Computed values

We ran GW (G₀W₀@PBE) on LuScO3 in P3m1 (remark: doubtful) and found that its calculated band gap is 4.50 eV.
When Mg6CuSn in Amm2 (+3% biaxial strain in the (001) plane) is calculated with PBE+D3(BJ), the calculated band gap is 0.00 eV.
We ran HSEsol on BaSnTi2O6 in P4/mmm and found that its calculated band gap is 2.41 eV.
When YAlN2 in I41/amd is calculated with HSE06@PBE, the calculated band gap is 2.30 eV.
When TiNbSi2 in Pmmm is calculated with r2SCAN, the calculated band gap is 0.00 eV.
We ran PBE on PdRuOs4 in Cmme and found that its calculated band gap is 0.00 eV.
In experiments on unstrained Si3N4 (amorphous), the band gap is 5.0 eV (approximate value). We ran HSE06@PBE on willemite-II Si3N4 in I-43d (-0.75% uniaxial strain along [111]) and found that its calculated band gap is 5.49 eV.
We ran PBEsol on TaPdGe in P-62m and found that its calculated band gap is 0.00 eV.
Experimentally, unstrained SrSi6N8 (Imm2) has a band gap of 3.6 eV (powder, diffuse reflectance edge). We ran PBE0@PBE on SrSi6N8 in Imm2 (+4.5% shear strain between [001] and [100]) and found that its calculated band gap is 5.10 eV.
When In3Al2B3N8 in Pmm2 is calculated with rev-vdW-DF2 (remark: doubtful: the gap is so narrow that the bands may be crossed or inverted), the calculated band gap is 0.11 eV.
We ran TPSS on ZrCo6Si6 in P6/mmm and found that its calculated band gap is 0.00 eV.
In the lab, unstrained KTa0.5Nb0.5O3 (alloy) shows a band gap of 3.6 eV. We ran GLLB-SC on K2TaNbO6 in P4mm (-0.75% uniaxial strain along [100]) and found that its calculated band gap is 3.66 eV.
We ran r2SCAN on SnTi3CGe3 in Cm and found that its calculated band gap is 0.00 eV.
In the lab, unstrained AlPO4 (phase not stated) shows an optical gap of 8.1 eV. We ran HSE06@PBE on AlPO4 in I-4 (+2.4% uniaxial strain along [110]) and found that its calculated band gap is 7.48 eV.
As measured, unstrained MgO (Fm-3m) has a band gap of 7.6 eV. We ran HSE06@PBE on MgO in Fm-3m (-2.4% biaxial strain in the (001) plane) and found that its calculated band gap is 6.49 eV.
We ran PBE on Ag5CuSn2 in Pmm2 (-0.75% uniaxial strain along [100]) and found that its calculated band gap is 0.00 eV.